{"compound": "beta-oxygen (O)", "system": "-2% biaxial strain in the (0001) plane", "method": "TM", "maximum local spin moment [μ_B]": 0.801}
{"compound": "Mg3MnO4", "space_group": "Cmmm", "method": "LDA", "maximum local spin moment [μ_B]": 4.319}
{"compound": "Cu2P2O7", "space_group": "P2_1/c, no. 14", "method": "PBEsol+U", "maximum local spin moment [μ_B]": 0.725}
{"compound": "AuCoCl3", "space_group": "Cmc21", "method": "TASK", "maximum local spin moment [μ_B]": 2.596}
{"compound": "MnS6F2", "space_group": "C2/m, no. 12", "method": "MS2", "maximum local spin moment [μ_B]": 4.432}
{"compound": "L21 SnMnCu2", "system": "spins tetrahedral", "method": "PBEsol", "maximum local spin moment [μ_B]": 3.506, "DOS within ~0.4 eV of EF [states/eV per atom]": 0.451, "lab value": "SnMnCu2 (Heusler, Fm-3m): ordered moment 4.1 μB (for Mn)"}
{"compound": "FeCaOS", "space_group": "P2_1, no. 4", "system": "on the lattice of CaFeOSe", "method": "PBEsol", "maximum local spin moment [μ_B]": 3.098}
{"compound": "AlInCoSe4", "space_group": "I-4, no. 82", "method": "r2SCAN", "maximum local spin moment [μ_B]": 2.423}
{"compound": "AlCr2LaO6", "space_group": "R3, no. 146", "method": "PBEsol+SOC", "remark": "not the ground state", "maximum local spin moment [μ_B]": 2.754, "maximum absolute local orbital moment [μ_B]": 0.031}
{"compound": "MoMgF6", "space_group": "P-31c, no. 163", "system": "+0.8% biaxial strain in the (0001) plane", "method": "r2SCAN", "maximum local spin moment [μ_B]": 1.290, "E_strain [meV atom⁻¹]": 0.286, "average in-plane stress (tensile positive) [GPa]": 0.445}
{"compound": "SrCu3Ge4O12", "space_group": "Im-3", "system": "+2% biaxial strain in the (001) plane", "method": "LDA", "maximum local spin moment [μ_B]": 0.573}
{"compound": "MoZnF6", "space_group": "P4/mmm, no. 123", "system": "P4/mmm order with 67% unlike pairs", "method": "TASK", "maximum local spin moment [μ_B]": 1.815}
{"compound": "FeSi4O4", "space_group": "Cmmm, no. 65", "method": "HSE06", "maximum local spin moment [μ_B]": 2.642}
{"compound": "VInBaF6", "space_group": "P3m1, no. 156", "system": "spins up-up-down", "method": "EV93", "maximum local spin moment [μ_B]": 1.855}
{"compound": "VF3Cl", "space_group": "Pm-3m, no. 221", "method": "r2SCAN", "maximum local spin moment [μ_B]": 1.794}
{"compound": "TiCuF6", "space_group": "I4/m, no. 87", "method": "PBEsol", "maximum local spin moment [μ_B]": 0.770}
{"compound": "ZnCoBa2O2S2", "space_group": "P3m1, no. 156", "system": "+3.6% biaxial strain in the (0001) plane, other dimensions held", "method": "HSE06", "maximum local spin moment [μ_B]": 2.333}
{"compound": "HoLiRb2F6", "space_group": "Fm-3m, no. 225", "method": "CAM-B3LYP", "maximum local spin moment [μ_B]": 3.927}
{"compound": "VCoO3F", "space_group": "Cmc2_1, no. 36", "method": "PBE+U", "maximum local spin moment [μ_B]": 3.020}
{"compound": "BaMoPO6", "space_group": "P312", "method": "PBE0", "maximum local spin moment [μ_B]": 0.534}
{"compound": "MnCuRb2Cl6", "space_group": "P-3m1, no. 164", "method": "r2SCAN", "maximum local spin moment [μ_B]": 4.366}
{"compound": "RuBaO4", "space_group": "I4_1/a, no. 88", "method": "HSE06", "remark": "not the ground state", "maximum local spin moment [μ_B]": 1.140}
{"compound": "perovskite VScO3", "system": "+1% uniaxial strain along [010], other dimensions held", "method": "r2SCAN", "maximum local spin moment [μ_B]": 1.596, "E_strain [meV atom⁻¹]": 0.873, "uniaxial stress (+ tensile, − compressive) [GPa]": 2.704}
{"compound": "Cd2FeSeTe2", "space_group": "C2/m, no. 12", "method": "HSE06", "maximum local spin moment [μ_B]": 3.333}
{"compound": "Mn2PbF6", "space_group": "P-31m, no. 162", "system": "spins alternating (11-20) planes", "method": "HSE06", "maximum local spin moment [μ_B]": 4.641}
{"compound": "CmS2", "space_group": "P21/m", "system": "+1.6% uniaxial strain along [001]", "method": "MS1", "maximum local spin moment [μ_B]": 6.750}
{"compound": "Hf2VS4Te2", "space_group": "P3m1", "method": "HSEsol", "maximum local spin moment [μ_B]": 1.786}
{"compound": "wolframite-type MoNiO4", "system": "-3% biaxial strain in the (001) plane", "method": "r2SCAN", "maximum local spin moment [μ_B]": 1.606, "E_strain [meV atom⁻¹]": 18.53, "average in-plane stress (tensile positive) [GPa]": -9.407, "lab value": "unstrained MoNiO4 (C2/m): ordered moment 1.45 μB (for Ni, 1.5 K, neutron powder diffraction)"}
{"compound": "MnSrSb2", "space_group": "P4/nmm, no. 129", "system": "+1.5% biaxial strain in the (001) plane", "method": "PBEsol", "maximum local spin moment [μ_B]": 3.573, "E_strain [meV atom⁻¹]": 3.451, "average in-plane stress (tensile positive) [GPa]": 1.410, "lab value": "unstrained MnSrSb2 (orthorhombic Pnma): ordered moment 3.8 μB (for Mn, neutron diffraction)"}
{"compound": "AlVSc2O6", "space_group": "R3, no. 146", "method": "LDA+U", "maximum local spin moment [μ_B]": 1.804}
{"compound": "VSSe", "space_group": "Cm, no. 8", "method": "HSE06+D3(BJ)", "maximum local spin moment [μ_B]": 1.202}
{"compound": "T-phase FeBiO3", "method": "rev-vdW-DF2", "maximum local spin moment [μ_B]": 3.658, "50th-percentile optical transition energy [eV]": 3.752, "lab value": "FeBiO3 (rhombohedrally distorted perovskite, R3c): ordered moment 4.11 μB (single crystal, for Fe)"}